First-principles data

Calculations on ordered Cs₀.₅Li₀.₅Cl (space group P4/nmm) with PBEsol, Reuss's bound at 300 K yield a Reuss bulk modulus at 300 K by PBEsol of 15.4 GPa.
With r2SCAN meta-GGA, we obtain for GaMg₂CaN₃ (space group R3m) a largest coupling k² of a plate's longitudinal thickness vibration of 5.0 %, a largest longitudinal piezoelectric strain coefficient d of 6.9 pC/N, a largest longitudinal piezoelectric stress coefficient of 1.08 C/m², a largest longitudinal piezoelectric voltage coefficient g of 60.5 mV m/N, a hydrostatic piezoelectric coefficient of 5.5 pC/N and a largest piezoelectric shear coefficient of any cut of 12.2 pC/N.
Calculations on SnTi (space group P6₃/mmc) with a learned potential, which relaxed it where DFT didn't yield a volume, as a learned potential alone relaxes it of 21.77 Å³ per atom, a formation energy, as a learned potential alone relaxes it of -0.156 eV per atom and an energy above rivals, as a learned potential alone relaxes it of 260 meV per atom.
Calculations on HgSbF₃ (space group R3m) with r2SCAN with spin-orbit coupling yield a share of the conduction edge's spins on one axis in r2SCAN of 100 %, a spin splitting at the conduction edge in r2SCAN of 49 meV, a spin splitting at the valence edge in r2SCAN of 0.000 meV, a Rashba coefficient of the conduction edge in r2SCAN of 0.58 eV Å and a Rashba coefficient of the valence edge in r2SCAN of 0.01 eV Å.
With r2SCAN meta-GGA, we obtain for PtP₂ (space group C2/c) a theoretical band gap of 0.3 eV.
With r2SCAN meta-GGA, we obtain for InAg₅Li₂ (space group P4/mmm) a volume of 17 Å³/atom.
With r2SCAN+rVV10, we obtain for InSiHS (space group P3̄m1) a density-of-states mass of the electrons of 0.37 mₑ, an electron mass in the lightest direction of 0.26 mₑ, an electron mass in the heaviest direction of 0.93 mₑ, an electrons' distance to the next band at their edge of 1.52 eV, a density-of-states mass of the holes of 1.66 mₑ and a hole mass in the lightest direction of 0.34 mₑ.
Calculations on V₂Tl₂Cs₂O₇ (space group P3̄m1) with the study of doping limits (r2SCAN, against HSE06's band edges) yield a n-type doping limit below the conduction-band bottom of 0.24 eV.
Calculations on Th₄Si₃Te₂ (space group P6̄m2) with r2SCAN meta-GGA (remark: the magnetic order is undecided) yield a net moment of 0.1 μB/atom.
With the learned potential PET-MAD, at its own relaxed structure and not DFT's, we obtain for AuZr₃N (space group Pm3̄m) a volume in a learned potential, at its own relaxed structure of 17.37 Å³ per atom, a formation energy in a learned potential, at its own relaxed structures of -1.081 eV per atom and an energy above rivals in a learned potential, at its own relaxed structures of 77 meV per atom.
With r2SCAN meta-GGA, we obtain for Ca₄Na (space group P6₃/mmc) a density of 1.43 g/cm³, an energy above competing phases of 32 meV/atom, a cohesive energy of 1.85 eV/atom and a states at Fermi level of 1.14 per eV per atom.
With r2SCAN meta-GGA, we obtain for Bi₂AgNaS₄ (space group R3̄m) a volume of 23 Å³/atom.
With r2SCAN meta-GGA, we obtain for NaAsS2 (space group P21/c) an electronic permittivity by r2SCAN of 5.63.
With the Bethe-Salpeter equation (on r2SCAN's bands, from G0W0's gap), we obtain for AlN (space group P6₃/mmc) (gap: G0W0) a theoretical photon energy of the first bright exciton (counted from G0W0's gap) of 7.26 eV.
Calculations on ZnIBr (space group I212121) with HSE06 hybrid DFT yield a theoretical least direct gap of 4.23 eV.
Calculations on Rb6ZnTe4 (space group P63mc) with r2SCAN+rVV10 yield a lowest optical vibration at Γ of 35 cm⁻¹, a highest vibration at Γ, with the longitudinal shift of 154 cm⁻¹ and a mean frequency of the polar vibrations of 83 cm⁻¹.
With r2SCAN meta-GGA, we obtain for InHo (space group Pm3̄m) an energy of formation of -0.6 eV/atom.
With r2SCAN+rVV10, we obtain for VNb₃Lu₄O₁₆ (space group C2) a net moment of 0.0 μB/atom.
With GGA-PBEsol, we obtain for NbZr₂Li₂N₄ (space group R3̄m) a net moment of 0.0 μB/atom.
Calculations on TlAsTe2 (space group P2/c) with HSE06 hybrid DFT yield a theoretical least direct gap of 1.02 eV.
With r2SCAN+rVV10, we obtain for H₃BrI₂ (space group Cmc2₁) a field gradient Vzz at I of 86.04 10²¹ V/m², an asymmetry η of the gradient at I of 0.23 and a frequency of ¹²⁷I's highest NQR line of 424.8 MHz.
Calculations on MoWSeS₃ (space group P3m1) with r2SCAN+D4, averaged at 300 K yield a mean hole mass of 1.08 mₑ.
With linear response in PBEsol, we obtain for Ta2B (space group I4/m) an electron-phonon coupling λ of 0.39.
With HSE06 hybrid DFT, we obtain for zircon-type VBiO₄ a theoretical least direct gap of 3.67 eV.
Calculations on K2Sn2O3 (space group I213) with r2SCAN+rVV10 yield a volume of 20 Å³/atom. When K2Sn2O3 (R-3m) is measured, the volume is 21.28 Å³/atom (diffraction).
Calculations on OsRe₃V₃Si (space group R3̄m) with GGA-PBEsol yield an energy of formation of -0.3 eV/atom.
Calculations on SrSeBr (space group P2₁/c) with r2SCAN meta-GGA yield an energy of formation of -2.0 eV/atom.
Calculations on AlCdSbTe (space group R3m) with r2SCAN meta-GGA yield an electronic permittivity of 9.03, a lowest optical vibration at Γ of 39 cm⁻¹ and a highest vibration at Γ, with the longitudinal shift of 318 cm⁻¹.
Calculations on GaRb₂BrF₄ (space group P4/mmm) with DD-r2SCANH with spin-orbit coupling yield an excess of the least direct gap over the band gap by DD-r2SCANH of 0.03 eV.
Calculations on CaSiF₆ (space group R3̄) with r2SCAN meta-GGA yield a density of 2.80 g/cm³, an energy above competing phases of -65 meV/atom and a cohesive energy of 5.27 eV/atom. Measurements on CaSiF6 (phase not stated) find a density of 2.662 g/cm³ (290.7 K).
Calculations on Pd₂LiSb (space group Fm3̄m) with r2SCAN meta-GGA yield an energy of formation of -0.6 eV/atom.
Calculations on hexagonal In₂ZnS₄ (space group P6₃mc) with derived from a calculation of effective masses (r2SCAN on HSE06+D3's structure, without spin-orbit coupling) yield a mean electron mass within the layers in r2SCAN of 0.20 mₑ.